ordered BeSe0.75S0.25 (P-43m, #215) was studied in DFT (PBE), where its average volume per atom equals 16.6 A^3/atom. AlGaSe2Te (R3m, #160) was studied in rev-vdW-DF2, where its average volume per atom equals 23.9 A^3/atom. In6AlP2As5 (Cm) was studied in r2SCAN meta-GGA, where its average volume per atom equals 26.8 A^3/atom. Within rigid-ion Morse (force field), ordered Ba0.5Sr0.5TiO3 (Cm, #8) ((001) biaxial strain, ε = +1%) (remark: doubtful) is found to have an average volume per atom of 12.6 A^3/atom. Ba2SrZr3O9 (P4/mmm, #123) was studied in rigid-ion Morse (force field), where its average volume per atom equals 14.6 A^3/atom. WMo2S6 (Cm, #8) was studied in PET-MAD-S 1.6+D3(BJ) (machine-learned potential), where its average volume per atom equals 17.8 A^3/atom. Within DFT (PBE), Li2NbBiO6 (R-3) is found to have an average volume per atom of 11.6 A^3/atom. Within DFT-LDA, VSn2S6 (P-3m1, #164) is found to have an average volume per atom of 19.7 A^3/atom. Within PET-MAD-S 1.6 (machine-learned potential), Ta2NbCrN4 (P3m1, #156) ((0001) biaxial strain, ε = +3.6%) is found to have an average volume per atom of 12.0 A^3/atom. Within DFT (PBE), LaPd2Si3 (P6/mmm, #191) is found to have an average volume per atom of 17.6 A^3/atom. Ho9Co2P4 (P4/mbm, #127) was studied in DFT (PBE), where its average volume per atom equals 21.6 A^3/atom. Within r2SCAN+rVV10, CoPSe3 (R-3) (at 8 GPa) is found to have an average volume per atom of 17.4 A^3/atom. Within DFT (PBEsol), K2PdCl4 (P4/mmm, #123) is found to have an average volume per atom of 28.6 A^3/atom. Measurements on it find a volume of 28.77 Å³/atom (diffraction). Within EAM (force field), CoAg (P-6m2, #187) (-2% [11-20] uniaxial strain) is found to have an average volume per atom of 14.2 A^3/atom. In2Ga5P7 (R3m, #160) ((0001) biaxial strain, ε = -0.75%) was studied in DFT (PBE), where its average volume per atom equals 22.2 A^3/atom. Within DFT (PBEsol), ZnHgAsBr (P3m1, #156) is found to have an average volume per atom of 26.9 A^3/atom. TiVO4 (Cmmm) was studied in CHGNet 0.3.0 (machine-learned potential), where its average volume per atom equals 10.5 A^3/atom. Within MACE-MPA-0 (machine-learned potential), ordered Ba0.5Ca0.5ZrO3 (Amm2, #38) is found to have an average volume per atom of 15.1 A^3/atom. Zr2CuSe4 (Fd-3m, #227) ((110) biaxial strain, ε = +1%) was studied in DFT (PBEsol), where its average volume per atom equals 22.6 A^3/atom. Within DFT (PBE), ordered Hg0.125Zn0.875Se0.125Te0.875 (Pm, #6) is found to have an average volume per atom of 29.6 A^3/atom. tetragonal GeO2 was studied in PW91, where its average volume per atom equals 9.8 A^3/atom. As measured, GeO2 (P42/mnm) has a volume of 9.23 Å³/atom (diffraction). Within DFT (PBE), LiNbSe3 (R3c, #161) is found to have an average volume per atom of 22.5 A^3/atom. Within DFT (PBE), TiTaRu2 (Fm-3m, #225) is found to have an average volume per atom of 15.3 A^3/atom. rutile NbO2 (P42/mnm, #136) was studied in DFT (PBE), where its average volume per atom equals 12.1 A^3/atom. In experiments on NbO2 (I41/a), the volume is 11.72 Å³/atom (diffraction). Within DFT-LDA, In2SbF (P-6m2, #187) is found to have an average volume per atom of 22.8 A^3/atom. Within PBE+D3(BJ), BaZrTe6 (Amm2) (+0.75% biaxial strain in the (001) plane) is found to have an average volume per atom of 30.5 A^3/atom. Within DFT (PBEsol), Mn2FeNi9 (Cmmm, #65) ((001) biaxial strain, ε = +2%) is found to have an average volume per atom of 10.9 A^3/atom. Within DFT (PBEsol), V2RhCoGe2 (Pmn21) is found to have an average volume per atom of 13.3 A^3/atom. Within DFT (PBE), CsCl-type RhAl is found to have an average volume per atom of 13.5 A^3/atom. Rb3CrF6 (I4/mmm) was studied in DFT (PBEsol), where its average volume per atom equals 19.1 A^3/atom. h-BN (P63/mmc, #194) ((0001) biaxial strain, ε = -2%) was studied in rev-vdW-DF2, where its average volume per atom equals 8.6 A^3/atom. Experimentally, unstrained BN (P63/mmc) has a volume of 9.04 Å³/atom (diffraction). Within SevenNet-l3i5 (machine-learned potential), Ca2HfSnO6 (Fm-3m, #225) (pressure: 4.5 GPa) is found to have an average volume per atom of 13.2 A^3/atom.